First-principles data

Calculations on FePd$_3$ [Pmmm] with DFT-PBEsol yield a volume of 14.0 Å³/atom.
Calculations on MnFePt$_6$ [Fm$\bar{3}$m] with DFT-PBEsol (remark: not the ground state) yield a volume of 14.4 Å³/atom.
With PET-OMat-S (machine-learned potential), we obtain for LiV$_2$O$_4$ spinel a volume of 10.7 Å³/atom. As measured, LiV2O4 (Fd-3m) has a volume of 10.00 Å³/atom (295 K, diffraction).
Calculations on trigonal selenium [P3$_2$21] (-3% uniaxial strain along [1-100]) with PBE+D3(BJ) yield a volume of 24.1 Å³/atom. Experiment gives unstrained Se (P3221) a volume of 27.10 Å³/atom (diffraction).
With DFT-PBE, we obtain for beta-quartz silicon dioxide a volume of 14.0 Å³/atom. Experimentally, it has a volume of 13.23 Å³/atom (diffraction).
With RPBE, we obtain for SiHfCN [P4/mmm] a volume of 11.6 Å³/atom.
With PET-OMAD-S (machine-learned potential), we obtain for molybdenum digermanide [Pnma] (+3.6% uniaxial strain along [100]) a volume of 15.7 Å³/atom. In experiments on unstrained MoGe2 (Pnma), the volume is 15.65 Å³/atom (diffraction).
With PBE+D3(BJ), we obtain for HgSn$_2$ZnO$_4$ [P4/nmm] a volume of 15.6 Å³/atom.
Calculations on AlIn$_3$As$_4$ [P$\bar{4}$3m] with SevenNet-0 (machine-learned potential) yield a volume of 28.0 Å³/atom.
Calculations on CaCu$_5$ [F$\bar{4}$3m] with PBE+D4 yield a volume of 14.3 Å³/atom.
Calculations on PdFe2 [Fmmm] with PET-OMat-S (machine-learned potential) yield a volume of 13.2 Å³/atom.
With PET-OMAD-S (machine-learned potential), we obtain for Sc$_5$Al$_2$N$_7$ [C2/m] a volume of 10.4 Å³/atom.
With DFT-PBEsol, we obtain for HfZr$_5$N$_6$ [P$\bar{6}$m2] (+2% biaxial strain in the (10-10) plane) a volume of 12.1 Å³/atom.
Calculations on SnSi$_2$O$_6$ [C2] with rigid-ion Morse (force field) yield a volume of 14.8 Å³/atom.
Calculations on GaAl$_2$N$_3$ [P3m1] (P3m1 order with 17% unlike pairs) with PW91 yield a volume of 11.1 Å³/atom.
With MACE-MPA-0 (machine-learned potential), we obtain for HfTa2WC4 [R3m] (-1% biaxial strain in the (0001) plane) a volume of 11.1 Å³/atom.
Calculations on spinel manganese dioxide with DFT (LDA) yield a volume of 10.4 Å³/atom. In the lab, MnO2 (P42/mnm) shows a volume of 9.24 Å³/atom (diffraction).
With DFT-PBEsol, we obtain for Sr$_2$HfTiO$_6$ [Amm2] a volume of 12.9 Å³/atom.
Calculations on TiMo$_3$N$_4$ [P2/m] (-1.6% biaxial strain in the (100) plane) with DFT-r2SCAN yield a volume of 9.7 Å³/atom.
With DFT-PBE, we obtain for SiSn [F$\bar{4}$3m] a volume of 27.9 Å³/atom.
With DFT-PBE, we obtain for nickel diarsenide [C2/c] (+1% uniaxial strain along [001]) a volume of 18.1 Å³/atom. In experiments on unstrained NiAs2 (Pnnm), the volume is 16.29 Å³/atom (diffraction).
With DFT-PBE, we obtain for Zr$_3$Fe$_2$SiP$_2$ [Cmcm] a volume of 15.1 Å³/atom.
With MACE-MPA-0 (machine-learned potential), we obtain for La$_2$NiAlO$_6$ [C2/m] a volume of 11.6 Å³/atom.
Calculations on ScAuCdAl [F-43m] with DFT-PBEsol yield a volume of 18.3 Å³/atom.